Calculated properties

- D019 Fe₃Ga (P6₃/mmc, #194): GGA-PBE electronic density of states near the Fermi level (within about 0.2 eV) 0.697 states/eV per atom, spin polarisation of the electronic states near the Fermi level 5.32 %, largest single-site spin moment (m_max) 2.166 Bohr magnetons [observed: Fe3Ga (Fm-3m): ordered moment = 2.5 μB (for Fe)]
- AgCuIn₄ (Cmme, #67), (110) slab, 4.7 Å thick film: GGA-PBEsol (remark: doubtful) electronic density of states near the Fermi level (within about 0.2 eV) 0.463 states/eV per atom
- Nb₂Mo₃ (C2/m, #12), (100) slab, 19.6 Å thick film: GGA-PBEsol electronic density of states near the Fermi level (within about 0.2 eV) 0.644 states/eV per atom
- TaNbN2 (P-6m2), (11-20) surface, 5.8 Å film: LDA electronic density of states near the Fermi level (within about 0.2 eV) 0.530 states/eV per atom